Simulation summary

[HSE06] monoclinic CsRbAlInO₄ (P2/m, #10): theoretical minimum vertical band gap = 4.088 eV
[HISS+SOC] orthorhombic ordered RhCd₀.₅Hg₁.₅ (Cmmm, #65), -3% axial strain in the [010] direction: density of states within about 0.2 eV of the Fermi energy = 0.250 states/eV per atom, ΔE vs. the undeformed cell = 5.189 meV atom⁻¹, σ_uniaxial (tensile > 0) = -2.950 GPa
[SCAN] monoclinic Zn₂Cd₂Se₃Te (Pm, #6): average electron effective mass = 0.09 m₀
[HSE06] anti-ReO3 Cu₃N, -1.5% axial strain in the [111] direction: atomic volume = 14 Å^3/atom [experimental value: unstrained Cu3N (Pm-3m): volume 13.87 Å³/atom (diffraction)]
[r2SCAN] rhombohedral RbIrSe₂ (R3m, #160): theoretical E_gap = 1.2 eV
[GW (G0W0@HSE06)] rhombohedral BaTa₂As₂O₁₁ (R3̄m, #166), (112̄0) plane strained biaxially by +2.4%, remaining dimensions unchanged: theoretical minimum vertical band gap = 5.157 eV
[HSEsol] rhombohedral ordered Sc₀.₂₅Al₀.₇₅N (R3m, #160), (0001) in-plane biaxial strain of +1.5%: theoretical E_gap = 4.1 eV
[HISS] Ag2CoAl3 (P4/mmm): net spin moment = 0.2 Bohr magnetons per atom